formula, symmetry, case, functional, remark, result, lab value
In2Ga3As5, I-4m2, -, AM05, doubtful: the gap is so narrow that the bands may be crossed or inverted, calculated smallest direct gap 0.060 eV, "Ga0.6In0.4As (alloy, F-43m): band gap 0.9 eV (polycrystal, direct, n-type, extrapolated to 0 K, optical absorption)"
Ca2CdZnSe4, Amm2, -, PBEsol+SOC, -, calculated smallest direct gap 1.448 eV, -
PbSn4SeTe4, "I4mm, No. 107", -, DFT-HSE06, -, calculated smallest direct gap 0.397 eV; hole mass (harmonic mean over directions) 0.091 m_e, -
wurtzite ZnS, "P63mc, No. 186", +4.5% shear strain between [0001] and [11-20], DD-PBE0, -, calculated smallest direct gap 3.395 eV, "unstrained ZnS (2H, P63mc): band gap 3.91 eV (2 K, gap at Gamma)"
RbLi2BiBr3Cl3, "P1, No. 1", "+1% biaxial strain in the (100) plane, other dimensions held", GW (G₀W₀@r2SCAN), -, calculated smallest direct gap 5.794 eV, -
ordered Mg0.75Hg0.25Te, "Pm, No. 6", on the lattice of Cd3HgTe4, DFT-HSE06, -, calculated smallest direct gap 1.761 eV, -
CdI2-type SnSe2, -, -, HISS+SOC, -, calculated smallest direct gap 2.046 eV; median energy of the optical transitions 5.232 eV, "smallest direct gap 1.62 eV (CdI2 type (C6), direct transition, optical absorption)"
α-SeO2, -, -, optB88-vdW, -, calculated smallest direct gap 3.919 eV, -
Sn2SiS2Se4, P3m1, at 2 GPa, HSE06+D3, -, calculated smallest direct gap 1.447 eV, -
AlN, F-43m, "+3% biaxial strain in the (001) plane, other dimensions held", WC, -, calculated smallest direct gap 3.460 eV, "AlN (F-43m): smallest direct gap 5.93 eV (film, spectroscopic ellipsometry)"
SbSO, "I4/mmm, No. 139", -1% uniaxial strain along [110], HISS, doubtful, calculated smallest direct gap 1.640 eV, -
ZnAl4As4S, "R3m, No. 160", +0.8% biaxial strain in the (0001) plane, DFT-PBEsol, -, calculated smallest direct gap 1.298 eV, -
AgAl3As2Se2, "P-4m2, No. 115", -, DFT-HSE06, -, calculated smallest direct gap 2.088 eV, -
Cs3K2AgSb2, "R-3m, No. 166", -4.5% biaxial strain in the (0001) plane, DFT-HSE06, -, "calculated smallest direct gap 2.136 eV; energy relative to the unstrained cell 22.14 meV/atom; mean in-plane stress, positive in tension -2.032 GPa", -
BaSrInAsO6, "F-43m, No. 216", -, DFT-HSE06, -, calculated smallest direct gap 2.079 eV, -
Al3PAs2, "I-4m2, No. 119", -, PBEsol0, -, calculated smallest direct gap 3.184 eV, -
BaPbCl4, "P4/mmm, No. 123", -, DFT-HSE06, -, calculated smallest direct gap 4.781 eV, -
alpha-Zn2V2O7, -, -0.5% uniaxial strain along [001], r2SCAN0, -, "calculated smallest direct gap 5.393 eV; energy relative to the unstrained cell 0.128 meV/atom; uniaxial stress, positive in tension -0.629 GPa", -
Ga2AlB2As5, "Cm, No. 8", -, DFT-HSE06, -, calculated smallest direct gap 1.107 eV, -
ordered Mg0.4Cd0.6Se0.2Te0.8, "R3m, No. 160", "+2.4% biaxial strain in the (10-10) plane, other dimensions held", vdW-DF2, -, calculated smallest direct gap 0.395 eV, -
ScAl5N6, P3m1, +1.5% biaxial strain in the (0001) plane, r2SCANh, -, calculated smallest direct gap 4.191 eV, -
half-Heusler NbRuSb, -, -1.2% biaxial strain in the (001) plane, DFT-HSE06, -, calculated smallest direct gap 2.273 eV, -
InAl3P3Sb, P3m1, on the lattice of InGa3P3Sb, DFT-r2SCAN, -, calculated smallest direct gap 0.801 eV, -
CsNaSeF6, "P312, No. 149", -2% biaxial strain in the (0001) plane, r2SCAN+D3(BJ)-ATM, -, calculated smallest direct gap 4.975 eV, -
ordered InP0.5As0.5, "I-42d, No. 122", -, DFT-HSE06, -, calculated smallest direct gap 0.865 eV, -
Cs3SbS3, "R3m, No. 160", -, r2SCAN+D4, -, calculated smallest direct gap 2.984 eV, -
Ba2SrSO6, Fm-3m, at 1.5 GPa, DFT-HSE06, -, calculated smallest direct gap 5.531 eV, -
Sc2Se3, "Pnma, No. 62", +1.5% biaxial strain in the (001) plane, PBE0+SOC, -, "calculated smallest direct gap 1.513 eV; energy relative to the unstrained cell 4.137 meV/atom; mean in-plane stress, positive in tension 2.045 GPa", unstrained Sc2Se3 (Fddd): band gap 2.13 eV
Cu4SnP10, "R3m, No. 160", -, DFT-HSE06, -, calculated smallest direct gap 1.494 eV, -
MgAl2O4 spinel, -, -1.2% uniaxial strain along [111], RS-DDH, -, calculated smallest direct gap 8.796 eV, -
ordered In0.5Al0.5Sb, "P-4m2, No. 115", +2% biaxial strain in the (001) plane, TPSSh, -, calculated smallest direct gap 1.049 eV, -
ordered In0.75Al0.25N, "P-43m, No. 215", -, HISS, -, calculated smallest direct gap 2.250 eV, -